{"formula": "K₂Li₂ZrSe₄", "sg": "C2/m, no. 12", "xc": "PET-OMat-S (machine-learned potential)", "lowest optical phonon frequency at Γ (imaginary shown as negative) [1/cm]": 39.48}
{"formula": "Mg₆NPSb₂", "sg": "Fm3̄m, no. 225", "xc": "r2SCAN meta-GGA", "electron effective mass m* [m0]": 0.20}
{"formula": "HfTiSe4", "sg": "P2/m", "case": "at 4 GPa", "xc": "vdW-DF2", "electronic density of states near the Fermi level (within about 0.2 eV) [states/eV per atom]": 0.229}
{"formula": "Ge2SSeTe2", "sg": "Pm", "xc": "rVV10", "enthalpy of formation [eV per atom]": -0.1}
{"formula": "chalcopyrite magnesium silicon arsenide", "sg": "I4̄2d, no. 122", "case": "biaxially strained by +1.6% in the (100) plane, cell otherwise fixed", "experimental value": "unstrained MgSiAs2 (I-42d): band gap = 1.83 eV", "xc": "HSE06 hybrid DFT", "calculated direct band gap [eV]": 1.932}
{"formula": "LiBa₂AgAs₂", "sg": "P6̄m2, no. 187", "xc": "r2SCAN meta-GGA", "ρ [g/cm3]": 5.417, "⟨dNN⟩ [Å]": 2.938, "lattice parameter a [Å]": 4.623, "lattice parameter c [Å]": 8.930, "mean As-site bond distance (CN = 3) [Å]": 2.669}
{"formula": "Al₃BP₃Sb", "sg": "Amm2, no. 38", "xc": "r2SCAN meta-GGA", "hole effective mass (harmonic mean over directions) [m0]": 0.283}
{"formula": "ScInGaN₃", "sg": "P3m1, no. 156", "xc": "r2SCAN meta-GGA", "lattice parameter a [Å]": 3.177, "lattice parameter c [Å]": 7.679, "ρ [g/cm3]": 6.715, "⟨dNN⟩ [Å]": 2.215, "minimum distance from Ga to its nearest neighbors [Å]": 2.174, "distance from Ga to its farthest first-shell neighbor [Å]": 2.181}
{"formula": "CsAuSe", "sg": "Cmcm, no. 63", "xc": "HSE06@PBE", "calculated bandgap energy [eV]": 2.6}
{"formula": "ZrRuAl2", "sg": "F-43m", "xc": "DFT (PBEsol)", "hole effective mass (harmonic mean over directions) [m0]": 0.446, "isotropic shear modulus μ (Hill approximation) [GPa]": 41.01, "Hill-averaged Young's modulus [GPa]": 113.3, "elastic stiffness constant C11 [GPa]": 171.8, "elastic stiffness constant C12 [GPa]": 152.3}
{"formula": "silver tetrathiophosphate", "sg": "Pmn2₁, no. 31", "case": "biaxially strained by +1% in the (100) plane, cell otherwise fixed", "xc": "DFT (PBEsol)", "remark": "doubtful", "static dielectric constant κ": 10}
{"formula": "ScCuSnS₃", "sg": "Ama2, no. 40", "xc": "DFT (PBEsol)", "lowest optical phonon frequency at Γ (imaginary shown as negative) [1/cm]": 35.06}
{"formula": "VWSb₄", "sg": "Cm, no. 8", "xc": "r2SCAN meta-GGA", "mean W-site bond distance (CN = 9) [Å]": 2.871}
{"formula": "Au₇Rh", "sg": "Fm3̄m, no. 225", "case": "in the unit cell of Ir₇Rh", "xc": "HSE06 hybrid DFT", "electronic density of states near the Fermi level (within about 0.2 eV) [states/eV per atom]": 0.356}
{"formula": "ordered MoSe₁.₂₅S₀.₂₅Te₀.₅", "sg": "P1, no. 1", "xc": "TASK", "hole effective mass (harmonic mean over directions) [m0]": 0.973}
{"formula": "HgPb₂I₂Cl₂", "sg": "Cm, no. 8", "xc": "DFT (PBEsol)", "remark": "doubtful: the cell and its end members may not have kept one structure", "alloy formation enthalpy from the C2/m parent compounds HgPb₂Cl₄ and HgPb₂I₄ [meV/atom]": 0.938}
{"formula": "LuSeF", "sg": "P-6m2", "xc": "PET-MAD-S 1.6 (machine-learned potential)", "enthalpy of formation [eV per atom]": -3.1}
{"formula": "SnPb₆S₃Te₄", "sg": "Cm, no. 8", "xc": "DFT (PBEsol)", "calculated bandgap energy [eV]": 0.2}
{"formula": "VCr2", "sg": "Fd-3m", "xc": "PBEsol+DMFT", "calculated bandgap energy [eV]": 0.0}
{"formula": "Ti₂Al₂CN", "sg": "Imm2, no. 44", "xc": "DFT (PBEsol)", "calculated bandgap energy [eV]": 0.0}
{"formula": "Sc₄As₃Se", "sg": "Cmmm, no. 65", "case": "in the unit cell of Sc₄Sb₃Se", "xc": "r2SCAN+SOC", "electronic density of states near the Fermi level (within about 0.2 eV) [states/eV per atom]": 0.342}
{"formula": "SrPb₃S₄", "sg": "Pm3̄m, no. 221", "xc": "HSE06 hybrid DFT", "remark": "doubtful: it includes the strain energy of another functional's geometry", "alloy formation enthalpy from the Fm3̄m parent compounds PbS and SrS [meV/atom]": -16.50}
{"formula": "Zn₃Se₂Te", "sg": "C222, no. 21", "xc": "Stillinger-Weber (force field)", "bulk modulus B [GPa]": 73}
{"formula": "silicon carbide", "sg": "P4₂/mnm, no. 136", "case": "(001) in-plane biaxial strain of +1.6%", "experimental value": "unstrained SiC (R3m): volume = 10.33 Å³/atom (diffraction)", "xc": "MACE-MPA-0 (machine-learned potential)", "atomic volume [Å³ per atom]": 11}
{"formula": "B4PAsSb2", "sg": "Amm2", "xc": "DFT-LDA", "hole effective mass (harmonic mean over directions) [m0]": 0.235}
{"formula": "SiCl₃", "sg": "R3̄, no. 148", "xc": "rVV10", "remark": "without LO-TO splitting", "highest Γ-point phonon frequency [1/cm]": 590}
{"formula": "ScCo₂Pb", "sg": "Fm3̄m, no. 225", "xc": "r2SCAN meta-GGA", "elastic stiffness constant C12 [GPa]": 69.25, "elastic stiffness constant C44 [GPa]": 79.11, "largest local spin magnetic moment μ_spin [Bohr magnetons]": 1.112, "polycrystalline Poisson's ratio ν (Hill average)": 0.235, "speed of sound (longitudinal, polycrystalline) [km s⁻¹]": 4.434, "transverse sound velocity vt of the polycrystalline aggregate [km s⁻¹]": 2.609}
{"formula": "Y₂AlSi₂", "sg": "Immm, no. 71", "case": "biaxially strained by +1% in the (001) plane, cell otherwise fixed", "xc": "r2SCAN meta-GGA", "remark": "without LO-TO splitting", "highest Γ-point phonon frequency [1/cm]": 351}
{"formula": "Cs2SeF2Cl4", "sg": "I4/mmm", "xc": "HSE06 hybrid DFT", "atomic volume [Å³ per atom]": 30}
{"formula": "ordered W₀.₅Mo₀.₅O₃", "sg": "R3m, no. 160", "xc": "HSE06 hybrid DFT", "lattice parameter a [Å]": 5.385, "lattice parameter c [Å]": 13.35, "ρ [g/cm3]": 5.582, "⟨dNN⟩ [Å]": 1.756, "minimum distance from Mo to its nearest neighbors [Å]": 1.749, "distance from Mo to its farthest first-shell neighbor [Å]": 1.749}
{"formula": "BaPdSi₃", "sg": "Fmm2, no. 42", "xc": "HSE06 hybrid DFT", "atomic volume [Å³ per atom]": 20}
{"formula": "ordered Sn₀.₁₂₅Si₀.₈₇₅C", "sg": "R3m, no. 160", "xc": "GFN1-xTB (tight binding)", "hole effective mass (harmonic mean over directions) [m0]": 1.653}